{"compound": "Hg7Zn8SnS16", "space_group": "No. 1", "method": "r2SCANh", "mean atomic volume [Å³/atom]": 23}
{"compound": "Cu4Ge", "space_group": "No. 87", "system": "F_i", "method": "DFT-r2SCAN", "binding energy for single-F insertion [eV]": 0.74, "lattice volume expansion due to a single fluorine interstitial [Å3]": 16.1, "change in total magnetic moment of the cell on adding one F atom [μB]": 0.00}
{"compound": "(103) MgZnSnO4 surface", "space_group": "No. 95", "method": "DFT-r2SCAN", "remark": "may be polar", "specific surface energy [J m⁻²]": 1.6}
{"compound": "Lu3TaO7", "space_group": "No. 20", "system": "Zr_Lu", "method": "the study of a defect in HSE06 (with r2SCAN's lattice and size correction)", "donor level below the CBM (HSE06) [eV]": 1.19, "EA − E_VBM of the defect (HSE06) [eV]": 3.93, "HSE06 depth of the defect's deepest level from the nearer band edge [eV]": 1.19}
{"compound": "Mo3Rh4", "space_group": "No. 11", "method": "DFT-r2SCAN", "ΔHf [eV per atom]": -0.2}
{"compound": "Ni25Si9", "space_group": "No. 147", "system": "C_i", "method": "DFT-r2SCAN", "binding energy for single-C insertion [eV]": -1.79, "lattice volume expansion due to a single carbon interstitial [Å3]": 5.8, "change in total magnetic moment of the cell on adding one C atom [μB]": 0.00}
{"compound": "Y6C3I2", "space_group": "No. 12", "method": "DFT-r2SCAN", "calculated energy gap [eV]": 0.0}
{"compound": "SrBiVO5", "space_group": "No. 2", "method": "r2SCAN+U", "volume increase of the Li-filled structure relative to the unfilled host [%]": 5.2, "average lithium insertion voltage [V]": 1.08, "energy of the Li-filled structure relative to competing phases [meV/atom]": 134, "lithium uptake in atoms per formula unit": 1, "mean lithium binding energy at interstitial sites [eV]": 1.08}
{"compound": "Hf2Ir6H", "space_group": "No. 225", "method": "DFT-r2SCAN", "ΔHf [eV per atom]": -0.7}
{"compound": "Li2FePd3", "space_group": "No. 65", "system": "V_Fe^{0}", "method": "DFT-r2SCAN", "total magnetic moment change ΔM upon vacancy formation [μB]": -3.66}
{"compound": "BaInIO6", "space_group": "No. 149", "method": "DFT-r2SCAN", "ΔHf [eV per atom]": -1.6}
{"compound": "La2RhAl4Si2", "space_group": "No. 139", "method": "DFT-r2SCAN", "G [GPa]": 57, "E-modulus [GPa]": 141}
{"compound": "osmium disilicide", "space_group": "No. 64", "method": "an optimally tuned hybrid (PBE-based)", "tuned short-range Fock exchange fraction α [%]": 8.9, "Wannier spread Ω of the orbital used for tuning [Å²]": 2.28}
{"compound": "rocksalt cobalt(II) oxide", "space_group": "No. 225", "lab value": "volume = 9.65 Å³/atom (diffraction)", "method": "r2SCANh", "mean atomic volume [Å³/atom]": 9}
{"compound": "(31-1) Co3In2O8 surface", "space_group": "No. 12", "method": "DFT-r2SCAN", "workfunction [eV]": 5.9}
{"compound": "(01-111) SrSn3Te4 surface", "space_group": "No. 166", "method": "RPBE", "Ead of H using RPBE [eV]": 1.08}
{"compound": "BaHf(BO3)2", "space_group": "No. 148", "method": "G0W0 from r2SCAN (with r2SCAN's spin-orbit coupling added)", "calculated direct bandgap Eg,dir (G0W0 with SOC) [eV]": 7.74, "calculated Eg,dir − Eg (G0W0+SOC) [eV]": 0.00}
{"compound": "FeSi-type ruthenium monosilicide", "lab value": "density = 8.25 g/cm³ (FeSi type)", "method": "r2SCAN+rVV10", "crystallographic density Dx [g cm⁻³]": 8.29, "E_hull (compound itself excluded from the hull) [meV/atom]": -76, "atomisation energy per atom [eV per atom]": 6.42}
{"compound": "(130) Cu3VO6 surface", "space_group": "No. 36", "method": "band alignment (HSE06, as a correction to r2SCAN)", "HSE06 conduction band offset relative to InP [eV]": -2.00, "hole barrier height Φh from InP (HSE06) [eV]": 2.85, "limiting band-offset barrier for carriers from InP at the most stable face (HSE06) [eV]": -2.00}
{"compound": "Tl3SbS3", "space_group": "R3m", "method": "r2SCAN+rVV10", "mean atomic volume [Å³/atom]": 28}
{"compound": "TmPaO4", "space_group": "No. 123", "method": "DFT-r2SCAN", "ΔHf [eV per atom]": -4.1}
{"compound": "Cd2Ti3O8", "space_group": "P63mc", "method": "DFT-r2SCAN", "bulk elastic modulus [GPa]": 148}
{"compound": "Y4OsTe", "space_group": "Pnma", "method": "r2SCAN+rVV10", "crystallographic density Dx [g cm⁻³]": 7.05, "E_hull (compound itself excluded from the hull) [meV/atom]": 4, "atomisation energy per atom [eV per atom]": 5.42, "D(EF) [per eV per atom]": 0.72}
{"compound": "V8Ga", "space_group": "No. 12", "method": "DFT-r2SCAN", "ΔHf [eV per atom]": -0.1}